Calculated properties

Task: estimate the r²SCAN result for trigonal ZrVMo (No. 156) (at the lattice parameters of ZrNbMo).
Answer: lowest Γ-point phonon frequency excluding acoustic modes (imaginary reported as negative) 128.4 cm-1

Task: estimate the GGA-PBEsol result for tetragonal Cs2CaI4 (No. 139) (under biaxial strain of +1.6% in the (001) plane, other dimensions fixed) (remark: without LO-TO splitting).
Answer: top zone-centre optical mode 173 cm-1

Task: estimate the HSE result for orthorhombic AlB2P2As (No. 44).
Answer: cell volume per atom 14.9 A^3/atom

Task: estimate the DFT-LDA result for zinc-blende magnesium sulphide.
Answer: formation enthalpy -1.44 eV atom⁻¹
Measurements on MgS (Fm-3m) find a formation enthalpy of -345 kJ/mol (298 K, thermochemical tables).

Q: What does GGA-PBEsol give for tetragonal Ca2ScTaO6 (No. 123)?
A: The formation enthalpy is -3.15 eV atom⁻¹.

Task: estimate the r²SCAN result for Sr2CaPbTe4 (P2/m).
Answer: formation enthalpy -1.62 eV atom⁻¹

Q: What does MACE-MPA-0 (machine-learned potential) give for tetragonal MoCu2Ag (No. 123)?
A: The incompressibility is 147 GPa.

Task: estimate the BEEF-vdW result for NiPdZn2As2 (P-4m2).
Answer: computed band-gap energy 0.00 eV

Q: What does MACE-MPA-0 (machine-learned potential) give for cubic FeRhCoSi (No. 216) (-1% [001] uniaxial strain)?
A: The lowest Γ-point phonon frequency excluding acoustic modes (imaginary reported as negative) is 184.7 cm-1.

Task: estimate the Stillinger-Weber (force field) result for Hg3ZnSe4 (R3m) (+1% biaxial strain in the (11-20) plane).
Answer: strain energy 1.411 meV atom⁻¹ and ⟨σ_∥⟩ (tension positive) 0.853 GPa

Task: estimate the HSE result for orthorhombic Sn5Ge2Si3 (No. 44) (under biaxial strain of -2.4% in the (100) plane, other dimensions fixed).
Answer: DOS near E_F (about ±0.2 eV) 0.039 states/eV per atom, strain energy 15.70 meV atom⁻¹ and ⟨σ_∥⟩ (tension positive) -3.947 GPa

Task: estimate the MACE-MPA-0 (machine-learned potential) result for tetragonal Pb6HgTe7 (No. 139).
Answer: elastic stiffness coefficient c44 11.78 GPa, polycrystalline Poisson's ratio ν (Hill average) 0.303, polycrystalline longitudinal sound velocity 2.758 km/s, polycrystalline transverse sound velocity 1.465 km/s and Debye temperature derived from elastic moduli 149.5 K

Q: What does HSE give for monoclinic KCl2 (No. 12)?
A: The formation enthalpy is -1.40 eV atom⁻¹.

Task: estimate the GGA-PBEsol result for trigonal Ti2VC3 (No. 164) (remark: without LO-TO splitting).
Answer: top zone-centre optical mode 702 cm-1

Q: What does r²SCAN give for TiMo (Amm2)?
A: The e-ph coupling constant is 0.567 and the electronic mean free path ℓ at 300 K is 3.585 nm.

Q: What does HSE give for cubic Pd4Al3Ga (No. 229)?
A: The computed band-gap energy is 0.00 eV.